[PBEsol] VNbN₂ in Pmm2, No. 25: density = 7.472 g/cm³, mean distance to the nearest neighbour = 2.114 Å, lattice constant a = 2.750 Å, lattice constant b = 2.838 Å, lattice constant c = 4.893 Å, mean distance from the V site to its 6 nearest neighbours = 2.107 Å
[AM05] PtNiSi₂ in Pmn2₁, No. 31, uniaxial strain ∥ [010]: +0.5%: density of states within about 0.2 eV of the Fermi level = 0.262 states/eV per atom
[MACE-MPA-0 (machine-learned potential)] MgCd₂CoO₄ in Cm, No. 8, uniaxial strain ∥ [001]: -3%: volume = 14 Å³ per atom
[PBE] TaWCo₆ in P4/mmm, No. 123, (001)-plane biaxial strain: -3.6%, cell clamped out of plane: density of states within about 0.2 eV of the Fermi level = 0.835 states/eV per atom
[r²SCAN] KYHf2O6 in Amm2, on the lattice of KLaHf2O6: hole mass (harmonic mean over directions) = 1.566 m_e
[PBEsol] GaAlAsSb in Pm: volume = 26 Å³ per atom
[r²SCAN] ordered Zn₁.₅Mg₁.₅N₂ in P2/m, No. 10: formation energy = -0.4 eV per atom
[revPBE] ZnPdAl₂ in Fm-3m, No. 225: lowest optical phonon at the zone centre (negative if imaginary) = 76.85 cm⁻¹
[PBE0@PBE] LaLuAl2O6 in R32, +1% biaxial strain in the (0001) plane (remark: doubtful): theoretical band gap = 7.5 eV
[PBE+D3(BJ)] VHfSSe₃ in P3m1, No. 156: density = 6.551 g/cm³, mean distance to the nearest neighbour = 2.540 Å, lattice constant a = 3.530 Å, lattice constant c = 11.71 Å, mean distance from the Hf site to its 6 nearest neighbours = 2.581 Å
[PBEsol] MoNbCN in P4/mmm, No. 123: density of states within about 0.2 eV of the Fermi level = 0.558 states/eV per atom, mean Fermi velocity = 6.101 10⁵ m/s
[PBE+D3(BJ)-ATM] zinc-blende gallium nitride (remark: without LO-TO splitting): highest zone-center phonon = 530 cm⁻¹; vs experimental value: highest zone-centre phonon = 552 cm⁻¹